formula	space group	functional	result	measured
AgHgSBr	Pmma	HSE06+D3	magnetic moment 0.0 μB/atom	-
Y2Co15Ga2	R-3m	r2SCAN	largest atomic moment 1.84 μB; magnetisation 1.14 T; size of the spin polarisation at Fermi level 51 %; lead of parallel spins over the best other order 131 meV per magnetic atom	-
Zn2BeMoN4	I-4	G₀W₀@r2SCAN, before the exciton	theoretical band gap by G0W0, before the exciton 3.04 eV	-
TiRh	P4/mmm	PBE	magnetic moment 0.0 μB/atom	-
ScAl3CO4	R3m	r2SCAN	density 3.59 g/cm³; cohesive energy 6.30 eV/atom	-
Bi4Te3Se3	R-3m	a Pourbaix diagram (r2SCAN+rVV10, with tabulated energies of ions and oxides)	largest share of its atoms other than O and H that dissolve or leave as gas at pH 7 from −0.7 to 0.7 V 60 %; volume of the solids with oxygen that it turns into where it is least stable at pH 7 from −0.7 to 0.7 V, over its own 0.7; largest driving force to decompose in water at pH 7 from −0.7 to 0.7 V 0.73 eV per atom	-
lithium carbonate	P6_1	PBE0	theoretical least direct gap 8.31 eV; density 2.18 g/cm³; energy above competing phases 16 meV/atom	Li2CO3 (C2/c): optical gap 7.5 eV (roughly, between 7.1 and 7.6 eV by the onset's assumed shape, at 295 K, by reflection electron energy loss spectroscopy); Li2CO3 (monoclinic, C2/c): density 2.11 g/cm³
LiCrO2	Pmmn	r2SCAN+U	largest atomic moment 2.37 μB; magnetisation 0.00 T; lead of parallel spins over the best other order -22 meV per magnetic atom	LiCrO2 (R-3m): ordered moment 2.68 μB (for Cr, neutron diffraction)
BaFe2S3	Cmcm	HSE06	theoretical least direct gap 2.28 eV	-
NaNbSe2	P6_3/mmc	optB86b-vdW	density 5.60 g/cm³	-
RbLuO2	R-3m	r2SCAN+rVV10	shear modulus 60 GPa; Young's modulus 150 GPa	-
Rb2SnSb2	Ibam	DD-RSH-CAM with spin-orbit coupling	theoretical band gap 1.5 eV	-